First-principles data

InSb3O6(PO4)2 (R-3m) / rev-vdW-DF2 / V/N 13 A^3/atom
TcBr3 (Pmmn), no spin / r2SCAN+rVV10 / V/N 26 A^3/atom; vs experiment: TcBr3 (Pmmn): volume = 26.39 Å³/atom (149 K, diffraction)
In2(CN2)3 (Im-3) / DFT-r2SCAN / V/N 12 A^3/atom
Ga8Ti8O27S (P1) / DFT-HSE06 / V/N 13 A^3/atom
NiSi (nickel monosilicide) (Cmcm) / DFT-r2SCAN / V/N 12 A^3/atom; vs experiment: NiSi (Pnma): volume = 12.15 Å³/atom (diffraction)
Sr3As4Te4 (Pmn2_1) / r2SCAN+rVV10 / V/N 32 A^3/atom
K2CdGeO4 (Pc) / DFT-HSE06 / V/N 17 A^3/atom
Cs3Pd6Tl2Pb2Sn2 (P-3m1) / r2SCAN+rVV10 / V/N 35 A^3/atom
stannite Cu2ZnSiTe4 / HSEsol / V/N 26 A^3/atom
BiMg2ZnTe5 (P3m1) / rev-vdW-DF2 / V/N 34 A^3/atom
Li7Pt2Ag9Sn6 (P3m1) / DFT-r2SCAN / V/N 17 A^3/atom
TiGa2Al2 (Cmcm) / DFT-r2SCAN / V/N 16 A^3/atom
Ba2FeS4 (P-1) / r2SCAN+rVV10 / V/N 27 A^3/atom
Sr3P2O (R-3c) / DFT-r2SCAN / V/N 24 A^3/atom
CaPbMg7Si7F48 (R3) / DFT-r2SCAN / V/N 12 A^3/atom
Hf8CuAu3 (P4/mmm) / DFT-r2SCAN / V/N 20 A^3/atom
Ba3MgCdSb2Te2 (R3m) / r2SCAN+rVV10 / V/N 37 A^3/atom
Mg3ZnIn8S16 (P-4m2) / r2SCAN+rVV10 / V/N 22 A^3/atom
Ti9SbS16 (P-3m1) / DFT-r2SCAN / V/N 20 A^3/atom
La2YO4Br (P4/mmm) / DFT-r2SCAN / V/N 19 A^3/atom
MgAl6Si4C9 (C2/c) / HSEsol / V/N 11 A^3/atom
BaCu2SnS4 (CBTS) (Ama2) / DFT-r2SCAN / V/N 23 A^3/atom
Sr2SnSe3 (C2/m) / r2SCAN+rVV10 / V/N 30 A^3/atom
Ta5As4 (I4/m) / DFT-r2SCAN / V/N 19 A^3/atom; vs experiment: volume = 18.29 Å³/atom (diffraction)